When orthorhombic GeSb2Se2Te2 [Imm2] is calculated with WC, the volume is 29.3 Å³ per atom.

We ran r2SCAN on CaIn2Si2 [P4mm] and found that its lattice constant a is 4.387 Å, its lattice constant c is 7.238 Å, its density is 3.885 g/cm³, its mean distance to the nearest neighbour is 2.786 Å, its shortest distance from Si to its first shell of neighbours is 2.693 Å and its longest distance from Si to its first shell of neighbours is 3.214 Å.

When orthorhombic ordered Sc0.5Al0.25Ga0.25N [Pmmm] is calculated with PBEsol (remark: doubtful), the static dielectric constant is 116.1.

When α-germanium selenide [Pnma] is calculated with HSE06, the theoretical band gap is 1.43 eV. Experiment gives GeSe (Pnma) a band gap of 1.13 eV (single crystal, room-temperature absorption).

We ran PBE on TaC [P63/mmc] (started as wurtzite) and found that its formation energy is -0.48 eV per atom. When TaC (Fm-3m) is measured, the formation enthalpy is -34 kcal/mol (298 K).

When NaNiF3 [Cmcm] is calculated with PBEsol, the density is 4.163 g/cm³, the mean distance to the nearest neighbour is 2.057 Å, the lattice constant a is 3.022 Å, the lattice constant b is 10.00 Å, the lattice constant c is 7.319 Å and the mean distance from the Ni site to its 6 nearest neighbours is 2.007 Å. Experiment gives NaNiF3 (Cmcm) a = 3.029, b = 10.053, c = 7.394 Å (single crystal, 293 K, single-crystal synchrotron X-ray diffraction, on the paper's own axes).

When C54 titanium disilicide ((001) biaxial strain, ε = +1%) is calculated with LDA, the theoretical band gap is 0.00 eV. When unstrained TiSi2 (Fddd) is measured, the band gap is 0 eV (a metal, no gap).

We ran r2SCAN+D3(BJ) on trigonal LiAsO2 (lithium metaarsenite) [P3m1] and found that its hole mass (harmonic mean over directions) is 0.497 m_e.

We ran PBEsol on hexagonal La2O3 (lanthanum oxide) [P6/mmm] (P321 before optimization) and found that its formation energy is -3.27 eV per atom. In experiments on La2O3 (A-type, P-3m1), the formation enthalpy is -1793.7 kJ/mol, or -3.7181 eV/atom (298 K).

We ran LDA on orthorhombic GaIn2As2Sb [Imm2] and found that its formation energy is -0.20 eV per atom.

When LiGaSSe [P-6m2] (on the lattice of InGaSSe) is calculated with optB88-vdW, the density of states within about 0.2 eV of the Fermi level is 0.560 states/eV per atom.

We ran GLLB-SC on orthorhombic barium titanate ((001) biaxial strain, ε = -0.5%) and found that its theoretical smallest direct gap is 4.792 eV. In the lab, unstrained BaTiO3 (tetragonal, P4mm) shows a smallest direct gap of 3.05 eV (single crystal, 298 K, from k^2 extrapolation, optical absorption edge).

We ran HSE06 on orthorhombic CuSe2NbO7 [Cmcm] and found that its theoretical band gap is 1.31 eV.

When WTiO4 [Pnc2] is calculated with PET-OMAD-S (machine-learned potential), the volume is 10.7 Å³ per atom.

When hexagonal Fe11Lu3C4 [P6/mmm] is calculated with PBE, the volume is 11.6 Å³ per atom.

We ran rVV10 on tetragonal SnTiPb2O6 [P4mm] (-1% strain applied along the [110] axis) and found that its mean transverse strain is 0.633 %.